Simulation summary

F-43m AlAs(110) on R-3 ZnSnF6(01-12)
functional: r2SCAN+rVV10 with HSE06 band edges
valence band offset (AlAs relative to ZnSnF6): 4.72 eV
conduction band offset (AlAs relative to ZnSnF6): 0.374 eV

Ru(10-10) on a cubic C(111) substrate, fit 3
functional: r2SCAN+rVV10
minimum distance across the interface d_min: 2.03 angstrom

film of KF(100) on SrN2O6(100)
functional: r2SCAN+rVV10 with HSE06 band edges
valence band offset (KF relative to SrN2O6): 1.86 eV
conduction band offset (KF relative to SrN2O6): 4.48 eV

TaO2(110) on an Ag5SbS4(110) substrate
functional: r2SCAN+rVV10
remark: this method failed a lab check: work of separation
ideal work of separation: 0.649 J/m²

amorphous Al0.5La0.5O0.91N0.39 on GaN
functional: r2SCAN with hybrid band edges
remark: a learned potential made the glass; this method failed a lab check: barrier for electrons
CBO (Al0.5La0.5O0.91N0.39 relative to GaN): 1.50 eV

TaVCr (space group Imma, orthorhombic)
functional: r²SCAN
shear modulus G: 99 GPa
Young modulus: 261 GPa

Bi3Re2O9 (space group C2/m, monoclinic)
functional: r²SCAN
smallest coincidence cell area on a cubic LaAlO3(001) substrate with at most 2% lattice mismatch: 244 Å²
epitaxial strain on cubic LaAlO3(001) (best simple lattice match): 2.6 %

Fm-3m LiF(100) on Fm-3m BaF2(110)
functional: r2SCAN+rVV10
ideal work of separation: 0.371 J/m²
minimum distance across the interface d_min: 1.93 angstrom
interfacial dipole: 0.846 eV

Al26Ti6O43 (space group R-3, rhombohedral)
functional: r²SCAN
shear modulus G: 146 GPa
Young modulus: 365 GPa

Y3Ni2IrAl3 (space group P-62m, hexagonal)
functional: r²SCAN
E_form: -0.70 eV atom⁻¹

P63/mmc Ti(0001) on F-43m ZnS(111)B, fit 3
functional: r2SCAN+rVV10 with HSE06 band edges
remark: this method failed a lab check: a barrier's change between two metals on one substrate
n-type barrier height: 1.28 eV
p-type barrier height: 2.13 eV
experiment: Ti on ZnS: Schottky barrier for electrons 1.1 eV (298 K, vacuum-cleaved surface, photoresponse)

TiRu(100) on a TiN(100) substrate
functional: r2SCAN+rVV10
ideal work of separation: 4.82 J/m²
minimum distance across the interface d_min: 2.06 angstrom
contact potential difference Φ(TiRu) − Φ(TiN): 1.12 eV

PdCu3(111)/cubic C(111)
functional: r2SCAN+rVV10 with HSE06 band edges
remark: this method failed a lab check: a barrier's change between two metals on one substrate
n-type barrier height: 4.48 eV
p-type barrier height: 0.829 eV

calcium tetrafluoroborate (Ca(BF4)2) (space group P4/nnc, tetragonal)
functional: r²SCAN
cell volume per atom: 13.6 Å^3/atom
experiment: Ca(BF4)2 (Pbca): volume 12.56 Å³/atom (diffraction)

1L-SiH/1L-Sb2Te2Se
functional: HSE06 with r2SCAN's spin-orbit shift
calculated E_g(Sb2Te2Se): 0.762 eV
calculated E_g(SiH): 2.91 eV

ordered Hf0.25Zr0.75Si2 (space group Pmm2, orthorhombic)
functional: r²SCAN
E_form: -0.63 eV atom⁻¹

Be(0001) on an Al5C3N(0001) substrate
functional: r2SCAN+rVV10
remark: this method failed a lab check: work of separation
ideal work of separation: 0.894 J/m²

Pt(100) on a Sr3Ti2O7(001) substrate
functional: r2SCAN+rVV10
minimum distance across the interface d_min: 2.15 angstrom
interfacial dipole: 3.92 eV

BAs(001) covered by Ba
functional: r2SCAN with HSE06 band edges
remark: this method failed a lab check: a barrier's change between two contacts on one III–V crystal; this method failed a lab check: a barrier's change between two nitrides or other such compounds on Si or Ge
n-type barrier height: 1.42 eV
p-type barrier height: 0.343 eV

film of TiO2(101) (I41/amd) on BeSe(110)
functional: r2SCAN+rVV10 with HSE06 band edges
valence band offset (TiO2 relative to BeSe): -2.97 eV
conduction band offset (TiO2 relative to BeSe): -2.71 eV

film of tetragonal GeO2(101) on SrGeTeO6(11-20), fit 2
functional: r2SCAN+rVV10 with HSE06 band edges
valence band offset (GeO2 relative to SrGeTeO6): 1.13 eV
conduction band offset (GeO2 relative to SrGeTeO6): -0.371 eV

TaAl (space group R-3m, rhombohedral)
functional: r²SCAN
cell volume per atom: 16.2 Å^3/atom

Ni(111) on CaZrO3(001) (orthorhombic perovskite structure)
functional: r2SCAN+rVV10
remark: this method failed a lab check: a work of adhesion's change between two substrates
ideal work of separation: 1.46 J/m²
adhesion energy W_ad (capped at twice the metal's surface energy): 1.46 J/m²
wetting angle θ: 114 °

Ag(100)/AlGaN2(010) [wurtzite (10-10)], fit 2
functional: r2SCAN+rVV10 with HSE06 band edges
remark: this method failed a lab check: a barrier's change between two metals on one substrate
n-type barrier height: 2.31 eV
p-type barrier height: 2.08 eV

SrBeSi2N4 (space group P-62c), partner: Ag(111)
functional: r2SCAN+rVV10
work of adhesion to Ag(111) (r2SCAN+rVV10): 1.04 J/m²

TiW(100) [bcc (100)] on a SiO2(001) (P41212) substrate
functional: r2SCAN+rVV10
minimum distance across the interface d_min: 1.87 angstrom

film of tetragonal GeO2(110) on CuInSe2(101)
functional: r2SCAN+rVV10 with HSE06 band edges
valence band offset (GeO2 relative to CuInSe2): -2.91 eV
conduction band offset (GeO2 relative to CuInSe2): 0.101 eV

Tl7CaCd12Te8F17 (space group Imm2, orthorhombic)
functional: r2SCAN+rVV10
net magnetic moment μ: 0.00 Bohr magnetons per atom

Zr6Al2O (space group Fm-3m)
functional: r²SCAN
E_form: -0.87 eV atom⁻¹

film of BaF2(110) on zinc-blende BN(110)
functional: r2SCAN+rVV10 with HSE06 band edges
valence band offset (BaF2 relative to BN): -2.87 eV
conduction band offset (BaF2 relative to BN): 0.169 eV

Ta3Re2CoSi3 (space group P-62m, hexagonal)
functional: r²SCAN
E_form: -0.52 eV atom⁻¹

Au(110) on a rhombohedral Al2O3(0001) substrate, fit 3
functional: r2SCAN+rVV10
minimum distance across the interface d_min: 2.36 angstrom
interfacial dipole: 0.241 eV